First-principles data

crystal & space group & system & functional & volume per atom [A^3/atom] & measured \\
\hline
Th3C2N & P-3m1 & - & r²SCAN & 18.8 & - \\
Cu3Au-type NaPb$_3$ & - & - & r2SCAN+rVV10 & 28.6 & volume = 29.13 Å³/atom (diffraction) \\
lead dichloride (PbCl$_2$) & Fm-3m & - & r²SCAN & 28.6 & PbCl2 (Pnma): volume = 25.91 Å³/atom (diffraction) \\
LiZnAlF$_6$ & P312 & - & r²SCAN & 10.7 & - \\
LiCuO2 & I41/amd & - & r²SCAN & 9.2 & - \\
WPt$_2$ & P6$_3$/mmc & ISPIN = 1 & r²SCAN & 15.4 & - \\
CdCl2-type cadmium(II) bromide & - & - & r2SCAN+rVV10 & 28.8 & - \\
CrZr$_6$I$_{12}$ & R-3 & - & r2SCAN+rVV10 & 34.0 & - \\
ZnMo$_2$S$_7$ & P-42$_1$m & - & r2SCAN+rVV10 & 27.9 & - \\
ZrSnW2S6 & P63/m & - & r²SCAN & 21.2 & - \\
LaPdGe & P6$_3$/mmc & - & r²SCAN & 23.1 & - \\
Cu$_7$Hg$_2$Ga$_7$Cl$_{32}$ & P1 & - & r²SCAN & 26.6 & - \\
Ni$_2$Pd$_2$Bi$_3$Sb & Pmm2 & - & r²SCAN & 20.5 & - \\
VWSi$_4$ & P6$_4$22 & - & r²SCAN & 13.0 & - \\
beta-hafnium nitride iodide & - & - & rev-vdW-DF2 & 20.6 & - \\
La$_2$AlGe & I-4m2 & - & PBE & 27.9 & - \\
YAlS$_3$ & Pnma & - & r2SCAN+rVV10 & 19.0 & - \\
hP12-tungsten diboride & - & - & r²SCAN & 9.1 & volume = 8.91 Å³/atom (diffraction) \\
indium(I) tetrafluoroborate (InBF$_4$) & Pnma & - & r2SCAN+rVV10 & 14.8 & volume = 16.09 Å³/atom (diffraction) \\
Na3TaBr2F6 & P-1 & - & r2SCAN+rVV10 & 19.1 & - \\
RbBaNiF7 & Cc & - & r2SCAN+U & 15.5 & - \\
YRhSi & Pnma & - & r²SCAN & 18.0 & - \\
NaInTe$_2$O$_8$ & P2/c & - & r²SCAN & 12.5 & - \\
ZrPd9H & Amm2 & no spin & r²SCAN & 14.2 & - \\
PbCuBS$_3$ & P2$_1$3 & - & r2SCAN+rVV10 & 21.9 & - \\
double perovskite Cs$_2$NaScBr$_6$ & - & - & r²SCAN & 34.2 & - \\
LaMo$_3$B$_3$ & Pm-3n & - & r²SCAN & 15.7 & - \\
ZnMo$_6$S$_8$ & P1 & - & r²SCAN & 18.4 & - \\
CdInAlTe$_4$ & I-4 & - & HSE06+D3 & 31.8 & - \\
TbW$_2$Si$_2$C & P4/mmm & - & r²SCAN & 15.6 & - \\
magnesium tantalate (MgTa$_2$O$_6$) & P4$_2$/mnm & - & r²SCAN & 11.4 & volume = 11.38 Å³/atom (diffraction) \\
yttrium oxychloride (YOCl) & P4/nmm & - & HSE06+D3 & 16.2 & volume = 16.75 Å³/atom (diffraction) \\